Calculated properties

PET-OMat-S (machine-learned potential) gives K4CdAsP in #160 a V/N of 38.2 Å3/atom.

PET-OMat-S (machine-learned potential) predicts that Sc3UCo6Ge2 in #156 ((0001) biaxial strain, ε = +2%) has a V/N of 14.7 Å3/atom.

BLYP predicts that PtF4 in #109 (+1.5% strain applied along the [110] axis) has a V/N of 14.0 Å3/atom. When unstrained PtF4 (Fdd2) is measured, the volume is 12.71 Å³/atom (293 K, diffraction).

DFT (PBEsol) predicts that LaAlP2O6 in R-3m (at 10 GPa) has a V/N of 10.7 Å3/atom.